First-principles data

## rhombohedral CdSnTe3 in R3m, rhombohedral
DFT (PBE) results
density of electronic states g(E) within roughly 0.2 eV on either side of the Fermi level: 0.575 states/eV per atom

## MnP-type PdSi in Pnma, orthorhombic, substitutional Ag impurity at the Pd site (Ag(Pd)), 1/16 substitution
rev-vdW-DF2 results
density of electronic states g(E) within roughly 0.4 eV on either side of the Fermi level: 0.287 states/eV per atom

## BaHfN2 in R3m, (11-20) surface, 9.1 Å film
DFT (PBE) results
remark: doubtful: it includes the strain energy of another functional's geometry
surface energy: 0.57 J/m2

## hexagonal Mn3Sn (0001) in P6_3/mmc, hexagonal, thickness t = 4.2 Å
DFT (PBE) results
density of electronic states g(E) within roughly 0.2 eV on either side of the Fermi level: 1.328 states/eV per atom
spin polarization near the Fermi level: 14.19 %
largest single-site spin moment (m_max): 2.638 μB

## wurtzite CdSe, neutral Cd vacancy (V(Cd)), cell size N_atoms = 36
DFT (PBEsol) results
average outward displacement of the defect's nearest neighbors: -0.214 Å
largest displacement magnitude among host-lattice atoms: 0.242 Å

## orthorhombic N4NbZr3 in Cmmm, orthorhombic, substitutional S impurity at the N site (S(N)) (next to 1 Nb and 5 Zr), 1/16 substitution
DFT (PBEsol) results
substitution energy E_sub: 2.43 eV

## Br3V, 2D form
DFT (PBEsol) results
net spin moment: 0.50 μB/atom

## cubic Li4P3SbZn4 in P-43m, cubic
PET-MAD-S 1.6 (machine-learned potential) results
VRH shear modulus G: 47.26 GPa
Young's modulus (Voigt–Reuss–Hill average): 112.0 GPa
highest zone-center phonon frequency of the computed cell: 387.8 cm^-1
E_mix (ref. LiZnP and LiZnSb, both F-43m): 36.33 meV atom⁻¹
VRH Poisson's ratio: 0.185
polycrystalline P-wave velocity: 5.435 km s⁻¹

## orthorhombic GeNi (010), thickness t = 3.5 Å
DFT-LDA results
density of electronic states g(E) within roughly 0.4 eV on either side of the Fermi level: 0.678 states/eV per atom

## orthorhombic CMo2N3Ti2 (100) in Imm2, orthorhombic, thickness t = 7.2 Å
DFT (PBEsol) results
average nearest-neighbor distance: 2.049 Å
slab thickness d between the centres of the outermost atoms: 5.660 Å
minimum nearest-neighbour distance: 1.963 Å

## TiO2, (100) film, about 9 Å thick, with Se for the outermost O
DFT (PBE) results
E_vac − E_F: 5.41 eV

## hexagonal NbSe2 in P6_3/mmc, hexagonal, 2D form, thickness 1 layer
SCAN results
E_vac − E_F: 5.61 eV
observed: NbSe2 (P63/mmc): work function = 5.9 eV